First-principles data

[HSE06@PBE] Mg4S3Te [Cm], at 4 GPa: computed lowest direct bandgap = 2.946 eV
[GW (G0W0 from PBE)] dolomite (MgCaC2O6): computed lowest direct bandgap = 8.983 eV
[LAK] trigonal Cd2SeTe [P3m1], biaxially strained by +1.6% in the (0001) plane: computed lowest direct bandgap = 0.979 eV
[r²SCAN] rhombohedral Ga2In3P3As2 [R3m]: computed lowest direct bandgap = 0.485 eV
[r²SCAN] ZrSn3Se8 [P-3m1], -0.75% biaxial strain in the (0001) plane: computed lowest direct bandgap = 1.046 eV
[AM05] rutile (TiO2), +2% [001] uniaxial strain: computed lowest direct bandgap = 1.807 eV [expt.: unstrained TiO2 (rutile, P42/mnm): smallest direct gap 3.2 eV]
[GGA-PBE] trigonal AlGaInN3 [P3m1]: computed lowest direct bandgap = 0.844 eV
[HSE06@PBE] orthorhombic AlGaN2 [Pmn2_1], +2.4% [100] uniaxial strain: computed lowest direct bandgap = 3.986 eV
[GGA-PBEsol] rhombohedral ZrHfPb2O6 [R3m], ε = +1% along [11-20], all other strain components zero: computed lowest direct bandgap = 2.937 eV
[HSE06@PBE] rhombohedral AlGa2LuS6 [R3], biaxially strained by +3% in the (0001) plane: computed lowest direct bandgap = 1.829 eV
[PBE0] KLaZr2O6 [Amm2]: computed lowest direct bandgap = 5.885 eV
[WC] rhombohedral CdGaInO4 [R3m], in the unit cell of InGaZnO4: computed lowest direct bandgap = 0.981 eV
[HSE03] GeBi4Te7 [P-3m1], -1.5% biaxial strain in the (0001) plane: computed lowest direct bandgap = 0.746 eV [expt.: unstrained GeBi4Te7 (P-3m1): band gap 0.22 eV (0 K, intrinsic conductivity against temperature)]
[HSEsol] orthorhombic SnGeO4 [Cmmm], +3% [001] uniaxial strain: computed lowest direct bandgap = 2.516 eV
[GW (G0W0 from PBEsol)] sphalerite ZnTe: computed lowest direct bandgap = 1.907 eV [expt.: band gap 2.26 eV (298 K)]
[GGA-PBEsol] tetragonal GeHfO3 [I4/m]: computed lowest direct bandgap = 1.847 eV
[GW (G0W0 from PBE)] orthorhombic GaIn2P3 [Imm2], under +3.38% shear between [010] and [100]: computed lowest direct bandgap = 1.489 eV
[PBE0@PBE] monoclinic Cd4Pb4S7Se [Cm], +2.4% [001] uniaxial strain: computed lowest direct bandgap = 3.072 eV
[GGA-PBE] YInSi2O7 [C2]: computed lowest direct bandgap = 3.651 eV
[GGA-PBE] monoclinic Na2CO3 [C2/m], biaxially strained by +1% in the (010) plane: computed lowest direct bandgap = 3.810 eV
[HSE06@PBE] cubic GaAl3N4 [Pm-3m], biaxially strained by +1.5% in the (001) plane: computed lowest direct bandgap = 3.007 eV [expt.: GaAl3N4 (alloy, P63mc): band gap 5.2 eV (film, doped, 295 K, photoluminescence)]
[PBE0@PBE] trigonal SnSi5C6 [P3m1], +2.4% [0001] uniaxial strain: computed lowest direct bandgap = 3.717 eV
[HSE06@PBE] orthorhombic Zn4S2SeTe [Pmm2], biaxially strained by -1% in the (010) plane: computed lowest direct bandgap = 2.110 eV
[PBE0@PBE] trigonal MgB2Br8 [P-3m1]: computed lowest direct bandgap = 4.085 eV
[HSE06@PBE] spinel CdLu2Se4, biaxially strained by +0.5% in the (110) plane: computed lowest direct bandgap = 1.448 eV
[GW (G0W0 from PBE)] rhombohedral ZnCdSe2 [R3m]: computed lowest direct bandgap = 1.546 eV [expt.: ZnCdSe2 (alloy, F-43m): band gap 2.1 eV (experimental value quoted from Adachi's 2009 compilation)]
[HSE06@PBE] monoclinic Zn2CdMgO4 [Pm]: computed lowest direct bandgap = 2.404 eV
[PBE0] orthorhombic Ge2N2O [Cmc2_1], biaxially strained by +2% in the (100) plane: computed lowest direct bandgap = 4.741 eV
[PBE0@PBE] monoclinic GeSiO4 [C2], 6 GPa: computed lowest direct bandgap = 7.134 eV
[HSE06@PBE] cubic perovskite AlYO3 [Pm-3m], 5 GPa: computed lowest direct bandgap = 5.410 eV
[HSE] monoclinic BiSbS3 [C2]: computed lowest direct bandgap = 1.857 eV
[r2SCAN+rVV10] monoclinic AlGa3N4 [Cm]: computed lowest direct bandgap = 2.860 eV [expt.: AlGa3N4 (alloy, P63mc): band gap 3.95 eV (film, 106 nm, 300 K, spectroscopic ellipsometry)]